Computed values

Formula  Symmetry  System  experiment  Method  Result
InZn2MgNaS5  No. 11  -  -  r2SCAN  net spin moment 0.00 μB/atom
Ba3ZnO4  Cmm2  -  -  r2SCAN  enthalpy of formation -2.44 eV per atom
C38-type manganese aluminum germanide(111) surface  -  -  -  r2SCAN  surface energy per unit area 1.20 J m-2
Dy2Ge2O7  Fd-3m  -  -  r2SCAN  average volume per atom 11.1 Å³ per atom
CuAgO2  No. 166  -  volume = 12.39 Å³/atom (diffraction)  r2SCAN  average volume per atom 11.7 Å³ per atom
Se3O4  No. 152  -  -  HSE06  calculated E_g (direct) 2.38 eV; calculated E_g^SOC 2.16 eV
Cs2Zn3S4  Ibam  -  -  HSE06  calculated E_g (direct) 3.99 eV
Ga2Ni2Mg(11-20) surface  No. 164  -  -  RPBE  RPBE adsorption energy of H -0.28 eV
Mg7NiO8  P4/mmm  -  -  r²SCAN+U  net spin moment 0.00 μB/atom
Sn4Zr9N6  No. 166  -  -  r2SCAN  enthalpy of formation -1.36 eV per atom
ordered CuGaTe0.0625SeS0.9375  No. 3  -  -  r²SCANh  calculated bandgap energy 1.59 eV
Cu3Se2S  P63/mmc  -  -  r²SCAN+rVV10  average volume per atom 18.4 Å³ per atom
Cr2MnO5  No. 63  -  -  r²SCAN+rVV10  site magnetic moment (max.) 2.28 Bohr magnetons; magnetization 0.00 T; energy of the lowest non-ferromagnetic order relative to the ferromagnetic state -28 meV per magnetic atom
Ba2WO5  Pnma  -  band gap = 3.9 eV (powder, UV-vis diffuse reflectance)  HSE06  calculated bandgap energy 4.28 eV
RaH2  No. 225  -  -  r2SCAN  enthalpy of formation -0.50 eV per atom
Os3As2S4  No. 14  -  -  r2SCAN  density 9.63 g/cc; E_hull (compound itself excluded from the hull) 60 meV/atom; cohesive energy of the solid 5.06 eV per atom
Ni2MgO4  No. 141  -  -  r²SCAN+U  shear modulus G 64 GPa; Young's modulus E 171 GPa
SnInNi3S2  No. 166  -  -  r2SCAN  enthalpy of formation -0.42 eV per atom
SnO2 (stannic oxide)  No. 14  (10-2) surface  -  r²SCAN+rVV10  surface energy per unit area 1.80 J m-2
NiY2Sb2(100) surface  No. 122  spin-paired calculation  -  r²SCAN+rVV10  E_vac − E_F 3.73 eV
BaLuCuSe3  Cmcm  -  -  r2SCAN  electronic contribution to the dielectric constant from r2SCAN 6.76
SnPtTe  No. 29  -  -  r2SCAN  compression modulus 106 GPa
Al4Co2LaCa  No. 11  -  -  PBEsol  density 4.65 g/cc; E_hull (compound itself excluded from the hull) 71 meV/atom; DOS(E_F) 0.45 per eV per atom
Be3SiPS2Cl3  I212121  -  -  HSE06  calculated bandgap energy 4.25 eV